At the DFT (PBEsol) level, Pt₃Si₂ (space group R-3m) shows a mean atomic volume of 16.0 Å³/atom.
At the optB88-vdW level, 8H-SiC (space group P63mc) shows a mean atomic volume of 10.5 Å³/atom. As measured, it has a volume of 10.34 Å³/atom (8-layer polytype, diffraction).
According to DFT (PBEsol), FeN₂ (iron dinitride) (space group Pnnm) has a mean atomic volume of 7.4 Å³/atom.
At the BLYP level, YZrZnCd (space group I4/mmm) shows a mean atomic volume of 23.3 Å³/atom.
At the r2SCAN+D4 level, Na₆OTe₂ (space group P-3m1) shows a mean atomic volume of 23.0 Å³/atom.
According to DFT (LDA), GaInAsSb (space group P3m1) has a mean atomic volume of 27.8 Å³/atom.
At the DFT (PBEsol) level, GaPO₂S₂ (space group P1) shows a mean atomic volume of 18.9 Å³/atom.
At the DFT (r2SCAN) level, Zr₃NiAgCuAl₃ (space group P-6) shows a mean atomic volume of 17.0 Å³/atom.
According to DFT (r2SCAN), MgSnO₃ (magnesium metastannate) (space group P2₁/m) has a mean atomic volume of 13.1 Å³/atom.
At the optB86b-vdW level, Sn₂PbGeSe₂Te₂ (space group Pm) shows a mean atomic volume of 29.1 Å³/atom.
At the DFT (r2SCAN) level, Ti₂Rh₄SiGe (space group Cmmm) shows a mean atomic volume of 13.8 Å³/atom.
According to vdW-DF3-opt2, NbB₃ (space group R-3m) has a mean atomic volume of 9.9 Å³/atom.